Simulation summary

MACE-MPA-0 (machine-learned potential) run on rhombohedral YRbS2 (R-3m) finished: formation energy = -1.87 eV/atom
GLLB-SC run on monoclinic ordered Hf0.5Zr0.5S2 (C2/m), freestanding sheet, 2 layers thick finished: calculated band gap = 2.13 eV
LDA run on tetragonal TiZrPb2O6 (P4mm), Bi_{Ti} defect, 1 out of 4 (remark: doubtful: the moment doesn't fit the electron count, so bands are partly filled on this k-mesh) finished: net spin moment of the cell = 0.777 μB, largest spin moment on one atom = 0.158 μB
PBE run on Ag (Fm-3m) finished: lattice constant a = 4.145 Å, density = 10.06 g/cm³, mean distance to the nearest neighbour = 2.931 Å, mean distance from Ag to its 12 nearest neighbours = 2.931 Å; vs experiment: a = 4.086 Å (fcc), density 10.5 g/cm³ (cubic close-packed)
PW91 run on fcc Co(001), film thickness 20.8 Å finished: work function = 4.28 eV; vs experiment: Co (fcc, Fm-3m): work function 5 eV
r2SCAN run on tetragonal ZnGeP2 (P-4m2), neutral Zn_{Ge} defect, 32-atom supercell finished: mean outward shift of the defect site's first shell of neighbours = 0.002 Å, largest shift of a host atom = 0.044 Å
PBE run on hexagonal close-packed Pd(10-10), film thickness 4.8 Å finished: surface energy = 1.28 J/m2; vs experiment: Pd (fcc, Fm-3m): mean surface energy 2.1 J/m²
PBEsol run on orthorhombic ordered Mg0.5Zn0.5O (Cmmm) finished: formation energy = -2.07 eV/atom